At the revPBE+D3(BJ) level, CsMgBr3 (P63/mmc, no. 194) shows a calculated band-gap energy of 4.19 eV.
At the LDA level, rock-salt SrS (Fm-3m, no. 225) shows a one-third of the trace of the high-frequency dielectric tensor of 4.901, a zero-frequency electronic refractive index (directional average) of 2.214 and a linear birefringence (e-ray index minus o-ray index) of 0.000. Experimentally, it has an electronic permittivity of 4.4 (rock-salt) and a refractive index of 2.107 (at 589 nm, tabulated sodium D-line value).
At the RPBE level, 2H-SiC (P63mc, no. 186) shows a lowest zone-centre optic mode frequency (negative when imaginary) of 254.8 cm⁻¹.
According to CHGNet 0.3.0 (machine-learned potential), tetragonal WO3 (P4/ncc, no. 130) (-1.5% uniaxial strain along [110]) (remark: doubtful) has a strain-induced change in total energy of 4.953 meV/atom and a uniaxial stress σ (positive in tension) of -4.226 GPa.
According to SevenNet-0 (machine-learned potential), Nb2AgCu3 (P3m1, no. 156) has a C44 of 35.28 GPa and a Poisson's ratio (Hill) of 0.436.
At the r2SCAN level, HfFe6Si6 (P6/mmm, no. 191) (remark: not the ground state) shows a net spin moment of 0.93 Bohr magnetons per atom.
At the LDA level, GeC (P3m1) (-4.5% biaxial strain in the (0001) plane) shows a mh* (harmonic average over directions) of 0.519 m_0.
According to PBE, a 2D form of HfS2 has an electron affinity of 5.08 eV.